DFT results

crystal  symmetry  system  experiment  theory  remark  result
Sc2MgSiN4  I-42m, no. 121  -  -  PET-OMat-S+D3(BJ) (machine-learned potential)  -  mean atomic volume 12.5 Å^3/atom
LaMnRuP2  I-4m2  -  -  LDA  -  DOS within ~0.4 eV of E_F 0.631 states/eV per atom
Fe2Pb2OS2F2  I4/mmm, no. 139  -  -  HSE06  -  mean atomic volume 16.8 Å^3/atom
VHfO4  I4_1md, no. 109  -  -  AM05  -  DOS within ~0.4 eV of E_F 0.376 states/eV per atom; spin polarization around the Fermi energy 92.18 %; largest local spin magnetic moment μ_spin 0.984 μ_B
Hg3BeTeS3  R3m, no. 160  uniaxially strained by -0.8% along [1-100]  -  r2SCAN  -  calculated energy band gap 0.69 eV
Sb2S2Te  Cm, no. 8  -  -  r2SCAN+D3(BJ)  -  mean atomic volume 26.8 Å^3/atom
Nb2SrBa3O9  P-3m1, no. 164  -3% isotropic strain within the (10-10) plane  -  HLE17  -  calculated minimum direct energy gap 3.283 eV
montroydite (HgO)  Pnma  +2% biaxial strain in the (001) plane  -  LDA  without LO-TO splitting  maximum zone-center phonon frequency (no LO-TO splitting) 588 1/cm
4H-silicon carbide  -  under 7.5 GPa  SiC (4H, P63mc) at ambient pressure: band gap = 3.26 eV (below 5 K)  LDA (VWN)  -  calculated energy band gap 2.19 eV
NiFe2Ti3  P4/mmm, no. 123  -  -  r2SCAN+rVV10  -  mean atomic volume 12.8 Å^3/atom
gallium(III) selenide  Cm, no. 8  -  Ga2Se3 (Cc): volume = 24.56 Å³/atom (diffraction)  PET-MAD-S 1.6 (machine-learned potential)  -  mean atomic volume 27.9 Å^3/atom
lanthanum scandate  R-3, no. 148  with the lattice vectors of LaYO3  unstrained LaScO3 (Pnma): band gap = 6.0 eV (onset of optical conductivity)  DD-RSH-CAM  -  calculated minimum direct energy gap 6.687 eV